Computed values

compound, symmetry, case, functional, remark, theoretical band gap [eV], measured
VCrNbC3 (vanadium chromium niobium carbide), C2, -, HSE12s, -, 0.0, -
SrPdH2 (strontium palladium hydride), R-3m, -, M06-2X, -, 3.6, -
RbCl (rubidium chloride), R3m, -, TASK, -, 8.3, RbCl (Fm-3m): band gap 8.3 eV
Li2In intermetallic, I4/mmm, lattice fixed to that of Mg2In, AM05, -, 0.0, -
TeO2, C2, -, HSE06, -, 4.0, "TeO2 (P41212): optical gap 3.69 eV (from a Tauc plot for an indirect gap, at room temperature, by diffuse reflectance, on a powder)"
Sr2CdAsSb, Cmc21, -, DD-r2SCANH, -, 1.2, -
LiPbNO, R3m, -, B1WC, -, 0.7, -
SrZnOS, P63mc, lattice fixed to that of BaZnOS, r²SCAN, -, 2.7, -
LaH2I, R-3m, sheared by +4.5% between the [11-20] and [1-100] axes, HISS, -, 3.4, -
Pd4In3GaSn4 intermetallic, P-43m, -, HSE06, -, 0.0, -
AgHS, Aem2, +1.5% biaxial strain in the (100) plane, LC-ωPBE, -, 7.9, -
Co2PtNiAlSi, I212121, "(100) in-plane biaxial strain of -1.5%, no out-of-plane cell relaxation", HSE06, -, 0.0, -
Ca2SiO4, C2/c, -, r²SCAN, -, 5.3, -
wurtzite CdS, P63mc, "+2% uniaxial strain along [11-20], other dimensions held", HSE06, -, 1.9, unstrained CdS (P63mc): band gap 2.41 eV
fct CoPt, -, +1% strain applied along the [001] axis, revTPSS, -, 0.0, "unstrained CoPt (phase not stated): band gap 0 eV (metallic, no gap)"
BaPbSO6, P312, -, HISS+SOC, -, 4.2, -
K2Pt3Se4 (potassium platinum selenide), Fmmm, -, HSE06, -, 1.8, -
Nb5Pd intermetallic, Cmmm, -, HSE06, -, 0.0, -
wurtzite MgTe, P63mc, -, revPBE0, -, 4.1, "band gap 3.49 eV (β, wurtzite, direct)"
Cu2B2S3Se, C2, -, HSE06, -, 2.6, -
TiPdGe, F-43m, +1.5% biaxial strain in the (110) plane, revPBE0, -, 1.5, -
PdSe2Br2Cl4, P-1, under 6 GPa, HSE06+D3, "doubtful: the cells may differ in a second way, such as a distortion that only some of them made, so their differences needn't come from the stated change", 2.3, -
HfW2C3 (hafnium tungsten carbide), P-3m1, -, WC, -, 0.0, -
MgCd3Se4 (magnesium cadmium selenide), P-43m, -, HSE06, -, 2.0, -
Ti2Au intermetallic, I4/mcm, -, PBEsol+DMFT, -, 0.0, -
RbKBr2 (rubidium potassium bromide), Fm-3m, -, DD-RSH-CAM, -, 7.1, -
TeCl3, Cm, at 4 GPa, DSH, -, 4.3, -
Y2RuZn2 intermetallic, I4/mmm, lattice fixed to that of Sc2RuZn2, HSE06, -, 0.0, -
Si2TeS3, C2, -, LDA, -, 1.8, -
Ag2In, R3m, -, HSE06, -, 0.0, -
tetragonal BaWO4, -, -, r2SCAN+rVV10, -, 5.2, -
Ti2MoCu6 intermetallic, P6/mmm, -, PBEsol, -, 0.0, -